When Na6Si3OS8 in No. 14 (based on the r2SCAN crystal structure) is calculated with DD-r²SCANH, the calculated minimum vertical gap between the valence and conduction bands is 5.99 eV. We ran revPBE+D3 on beta′-CuZn and found that its lattice parameter a is 2.885 angstrom. When CuZn (Pm-3m) is measured, a = 2.94 Å (β', B2, phase below 450 °C). When Na2SO3 in No. 147 is calculated with revPBE+D3, the calculated minimum vertical gap between the valence and conduction bands is 5.26 eV. We ran B3LYP on ThOSe in No. 129 (based on the r2SCAN crystal structure) and found that its calculated minimum vertical gap between the valence and conduction bands is 2.18 eV. Experiment gives it a band gap of 1.65 eV (single crystal, single-crystal optical absorption). When weissbergite (TlSbS2) is calculated with HSEsol, the calculated bandgap energy is 1.82 eV. In the lab, it shows a band gap of 1.56 eV (300 K, indirect, reflectivity). When Heusler Ru2MnGa is calculated with revTPSS, the lattice parameter a is 5.918 angstrom. Measurements on Ru2MnGa (Fm-3m) find a = 5.992 Å (L21, 298 K). When zinc blende CdTe in No. 216 is calculated with DFT-LDA (remark: without LO-TO splitting), the highest optical phonon frequency at Γ is 148 cm-1. As measured, it has a highest zone-centre phonon of 141 cm⁻¹ (Raman scattering). When RbPb2Br5 in No. 140 is calculated with BEEF-vdW, the formation energy per atom is -1.21 eV atom⁻¹.